First-principles data

Experimentally, FeSi2 (β, Cmce) has a formation enthalpy of -81.2 kJ/mol. At the r2SCAN level, iron disilicide [C2/m] shows a formation energy of -0.15 eV per atom.
At the PBE level, ZrLaAs (001) [P4/nmm] shows a surface energy of 0.58 J/m².
At the PBE level, H3CO–Si–Si–Br dimers at +1.5% strain shows a strain and crowding energy of 0.08 eV per dimer.
According to r2SCAN, Pt2AcSi2 [C2/m] has a formation energy of -1.04 eV per atom.
According to B3LYP-D3(BJ), H2Ge(NMe2)2 at 100 °C has a saddle energy on oxide of -0.05 eV and a reaction energy on oxide of -0.55 eV.
According to r2SCAN, Pt5Si2 (11-1) [C2/c] has a work function of 5.28 eV.
At the HSE06 level, NbCu3Te2S2 [Cmm2] shows a computed least direct gap of 2.13 eV.
According to rev-vdW-DF2, CuK2TeCl2 [P4/nmm] has a magnetic moment of 0.00 μB per atom.
Experimentally, MoTe2 (P63/mmc) has a smallest direct gap of 1.06 eV (spectroscopic ellipsometry). At the HSE06 level, hexagonal molybdenum ditelluride shows a computed least direct gap of 1.40 eV.
According to r2SCAN+rVV10, KPd3H [Pm-3m] has a magnetic moment of 0.00 μB per atom.
According to r2SCAN, AlPt5P (112) [P4/mmm] has a surface energy of 1.58 J/m².
According to r2SCAN+rVV10, the (010) surface of NaN3 [C2/m] has a surface energy of 0.34 J/m².
At the r2SCAN level, LuFe2Si2 [I4/mmm] shows a largest atomic moment of 2.55 μB, a magnetisation of 0.77 T, a size of the spin polarisation at Fermi level of 4 % and a lead of parallel spins over the best other order of 44 meV per magnetic atom.
According to r2SCAN, with faces that PET-OMat relaxed and DFT didn't, InRh2Th2 [P4/mbm] has a formation energy of a 5 nm particle, from slabs that a learned potential alone relaxed of -0.734 eV per atom.
According to HSE with 33% exact exchange, magnesium-doped Ga2O3 with a dopant concentration of 10^15 cm⁻³, grown at 800 °C and anion share 1 has an acceptor level of 1.25 eV.
According to r2SCAN, AlKSe2 [I-42d] has a density of 3.24 g/cm³, an energy above competing phases of 50 meV/atom and a cohesive energy of 3.68 eV/atom.
At the HSE06 level, BaSbSe2F [P-1] shows a computed least direct gap of 2.11 eV.
Experiment gives SiO2 (phase not stated) a mean surface energy of 0.287 J/m². At the r2SCAN+rVV10 level, the (110) surface of alpha-cristobalite SiO2 [P41212] shows a surface energy of 2.18 J/m².
At the DFT code (r2SCAN) level, GaSb–AlSb alloy (40% AlSb) doped with Be to 10^18.2 cm⁻³, grown at 400 °C, anion share 0.85 and a hydrogen partial pressure of 10^−3 bar, with a post-growth anneal at 350 °C (remark: an upper limit) shows a log10 of the compensating charge per cm³ of 12.
According to VASP (PBEsol), antimony-doped ZnTe with a dopant concentration of 10^18.02 cm⁻³, grown at 550 °C and anion share 1 (remark: in holes, at the solubility limit) has a log10 of the doping limit per cm³ of 18.24.
According to r2SCAN, ordered Sr0.5Ca0.5Pd (110) [Fm-3m] has a work function of 2.79 eV.
According to DD-r2SCANH, Mg3Na2K2H10 [I4/mmm] has a computed band gap of 5.79 eV.
According to VASP (r2SCAN), GaP containing 1.2×10¹⁶ magnesium atoms/cm³ at a strain of +0.43% has a binding energy of 46.3 meV, a rms radius of 2.44 nm and a freeze-out temperature of 115 K.
At the r2SCAN level, H_i in PdTiGe [Pnma] shows a binding energy of one added H atom of -0.40 eV, a volume that one added H atom takes up of 1.9 Å³ and a change of the cell's net moment with one H atom added of 0.00 μB.
According to VASP (PBE, initial state), H–Si(O)–CH2–Si–F dimers has a Si 2p shift of the right atom of 0.65 eV.
According to r2SCAN, Ni7Ba12 [R-3m] has a volume of 43.3 Å³ per atom.
At the r2SCAN+rVV10 level, sodium hexachlorostannate [P-31m] shows a density of 2.84 g/cm³, an energy above competing phases of 52 meV/atom and a cohesive energy of 3.12 eV/atom.
Experiment gives PbSbO2Cl (Cmcm) a density of 7.072 g/cm³ (nadorite, calculated from X-ray cell). At the HSE06+D3 level, PbSbO2Cl [Cmcm] shows a computed least direct gap of 2.75 eV, a density of 7.29 g/cm³ and an energy above competing phases of -71 meV/atom.
At the r2SCAN+rVV10 level, Na2Ru3Rh3P5 [I-4m2] shows a volume of 15.0 Å³ per atom.
According to PBEsol, nordenskiöldine (CaSnB2O6) has a magnetic moment of 0.00 μB per atom.
According to r2SCAN energies of spin-polarised determinants, NV⁻ in diamond at (+2, +2, −1)% strain has a zero-spin state above the triplet of 0.27 eV.
According to r2SCAN, double perovskite strontium aluminum tantalate (remark: without LO-TO splitting) has a highest zone-center phonon of 868 cm⁻¹.